{"formula": "TiSn₄S₉Se", "sg": "Cm", "case": "isolated sheet, 1 monolayer", "xc": "rVV10", "formation energy from the elements [eV/atom]": -0.5}
{"formula": "NbW6CN6", "sg": "P3m1", "xc": "r²SCAN+rVV10", "formation energy from the elements [eV/atom]": -0.4}
{"formula": "USSe", "sg": "Pnma", "xc": "mBEEF", "remark": "doubtful: it includes the strain energy of another functional's geometry", "formation energy from the elements [eV/atom]": -1.1}
{"formula": "IrGaAl₄", "sg": "I4₁/amd", "xc": "vdW-DF-cx", "remark": "doubtful: it includes the strain energy of another functional's geometry", "formation energy from the elements [eV/atom]": -0.4}
{"formula": "LiSrP", "sg": "P6₃/mmc", "xc": "rVV10", "remark": "doubtful: it includes the strain energy of another functional's geometry", "formation energy from the elements [eV/atom]": -1.0}
{"formula": "CoPdNi₂", "sg": "P-6m2", "xc": "vdW-DF-C09", "remark": "doubtful: it includes the strain energy of another functional's geometry", "formation energy from the elements [eV/atom]": 0.1}
{"formula": "LaYSc2O8", "sg": "Cm", "xc": "LDA", "remark": "doubtful: it includes the strain energy of another functional's geometry", "formation energy from the elements [eV/atom]": -3.2}
{"formula": "HfSe5", "sg": "Cmcm", "case": "sheet, 1 layer", "xc": "MACE-MPA-0 (machine-learned potential)", "remark": "doubtful: it includes the strain energy of another functional's geometry", "formation energy from the elements [eV/atom]": -0.6}
{"formula": "Ga₅Al₃Sb₈", "sg": "Cm", "xc": "SCAN", "formation energy from the elements [eV/atom]": -0.2}
{"formula": "Ba₃Lu₂O₆", "sg": "I4/mmm", "xc": "r²SCAN+rVV10", "formation energy from the elements [eV/atom]": -3.3}
{"formula": "C54 TiSi2", "sg": "Fddd", "xc": "LDA", "remark": "doubtful: it includes the strain energy of another functional's geometry", "formation energy from the elements [eV/atom]": -0.7, "lab value": "formation enthalpy -170 kJ/mol (give or take 0.029, by high-temperature calorimetry)"}
{"formula": "Ru₂PtNiAl₄", "sg": "P4/mmm", "xc": "rev-vdW-DF2", "remark": "doubtful: it includes the strain energy of another functional's geometry", "formation energy from the elements [eV/atom]": -0.8}
{"formula": "Ru₂CuAl₃", "sg": "P4/nmm", "xc": "r²SCAN+SOC", "formation energy from the elements [eV/atom]": -0.6}
{"formula": "Ti₂Ni", "sg": "Fd-3m", "xc": "r²SCAN+rVV10", "formation energy from the elements [eV/atom]": -0.3, "lab value": "formation enthalpy -20 kcal/mol (298 K)"}
{"formula": "HfAu2Al", "sg": "P63/mmc", "xc": "BEEF-vdW", "remark": "doubtful: it includes the strain energy of another functional's geometry", "formation energy from the elements [eV/atom]": -0.4}
{"formula": "Eu₂Ca₄Sn₃Pb₅", "sg": "C2", "xc": "r2SCAN", "formation energy from the elements [eV/atom]": -0.6}
{"formula": "ZrNi₂Sn", "sg": "P6₃/mmc", "xc": "r²SCAN+rVV10", "formation energy from the elements [eV/atom]": -0.6}
{"formula": "HfS₂Br₂", "sg": "C2/m", "xc": "SCAN+rVV10", "formation energy from the elements [eV/atom]": -1.4}
{"formula": "Sc₂RhPd", "sg": "P4/mmm", "xc": "r²SCAN+SOC", "remark": "doubtful: it includes the strain energy of another functional's geometry", "formation energy from the elements [eV/atom]": -1.0}
{"formula": "HfZrCSb", "sg": "P-3m1", "xc": "HSE06", "remark": "doubtful: it includes the strain energy of another functional's geometry", "formation energy from the elements [eV/atom]": -0.9}
{"formula": "CuAgBiO₃", "sg": "Pc", "xc": "r2SCAN", "formation energy from the elements [eV/atom]": -0.7}
{"formula": "NiAl₂Ru₂", "sg": "P4/m", "xc": "LDA", "remark": "doubtful: it includes the strain energy of another functional's geometry", "formation energy from the elements [eV/atom]": -0.5}
{"formula": "Ga6AlBP4Sb4", "sg": "Cm", "xc": "SOGGA11", "remark": "doubtful: it includes the strain energy of another functional's geometry", "formation energy from the elements [eV/atom]": -0.1}
{"formula": "Hf₂NbGa", "sg": "P4/mmm", "xc": "PET-MAD-S 1.6 (machine-learned potential)", "formation energy from the elements [eV/atom]": -0.2}